DFT results

[GFN1-xTB (tight binding)] Ag2ClBr (space group Imma, no. 74), +3.6% biaxial strain in the (001) plane: calculated band gap = 1.59 eV
[r2SCAN+D4] luzonite-type In3GaAs4 (space group P-43m, no. 215), +1.5% biaxial strain in the (001) plane (remark: doubtful: so small a gap may close between the k-points): calculated band gap = 0.06 eV; vs observed: unstrained In0.75Ga0.25As (alloy, F-43m): band gap 0.57 eV (12 K, band-to-band photoluminescence peak)
[HSE06@PBE] otavite (cadmium(II) carbonate), +1.5% biaxial strain in the (0001) plane: calculated band gap = 4.55 eV
[PBEsol0] Na2Au2TeSe (space group P4mm, no. 99) (remark: doubtful: the k-mesh, or the interpolation on it, may be too coarse): calculated band gap = 0.69 eV
[DFT-LDA] Ta2Mo2O11 (space group R-3m, no. 166), at 8 GPa: calculated band gap = 2.56 eV
[r2SCAN+D4] MgGa2O4 (space group R3m): calculated band gap = 2.95 eV
[HSE06@PBE] Cs3AgO (space group P63/mmc, no. 194), -1% biaxial strain in the (10-10) plane: calculated band gap = 2.55 eV
[DFT (PBE)] Ta3Si5 (space group P4/mmm, no. 123), on the lattice of Ta3Ge5: calculated band gap = 0.00 eV
[PBE0@PBE] W3MoS6Te2 (space group Pm, no. 6), +0.75% biaxial strain in the (001) plane: calculated band gap = 1.74 eV
[r2SCAN+D3(BJ)] CuSn2ZnO4 (space group P4/nmm, no. 129): calculated band gap = 0.00 eV
[DFT (PBE)] PdPtSbNa (space group P3m1, no. 156): calculated band gap = 0.00 eV
[DFT (PBE)] In2Al4N5P (space group P3m1, no. 156), -0.5% biaxial strain in the (0001) plane: calculated band gap = 0.00 eV
[vdW-DF-C09] Ca3BiTaO7 (space group I4mm, no. 107), at 1 GPa: calculated band gap = 0.00 eV
[PBE0] CdAl2SnO6 (space group P-3m1), -0.75% biaxial strain in the (0001) plane: calculated band gap = 1.22 eV
[MS2] Pb4S3Se (space group R-3m, no. 166), at 3 GPa: calculated band gap = 0.37 eV
[HSE06@PBE] CdZnS2 (space group Pmn21, no. 31): calculated band gap = 2.36 eV
[DFT (PBEsol)] YScGaN3 (space group I4mm, no. 107), on the lattice of YScInN3: calculated band gap = 0.59 eV
[GLLB-SC] Ba4HfZr3O12 (space group Im-3m), +2% biaxial strain in the (001) plane: calculated band gap = 6.14 eV
[PBE+D3(BJ)] LaAl2Pb2 (space group P-3m1): calculated band gap = 0.00 eV
[GFN1-xTB (tight binding)] WZrS3Se (space group P3m1), +2.4% biaxial strain in the (0001) plane, other dimensions held (remark: doubtful: it relaxed to a cell whose proportions differ from the given one's by over 8%): calculated band gap = 0.00 eV
[HSE06 hybrid DFT] silicon(IV) oxide (space group Pna21, no. 33), +2.4% uniaxial strain along [001]: calculated band gap = 7.40 eV; vs observed: unstrained SiO2 (phase not stated): band gap 9.0 eV (indirect)
[HSE06 hybrid DFT] PbGe3O8 (space group Cmmm, no. 65): calculated band gap = 2.06 eV
[DFT (PBE)] HfZrAlN3 (space group P3m1, no. 156): calculated band gap = 0.00 eV
[DFT (PBEsol)] YAlO3 (space group R32): calculated band gap = 4.13 eV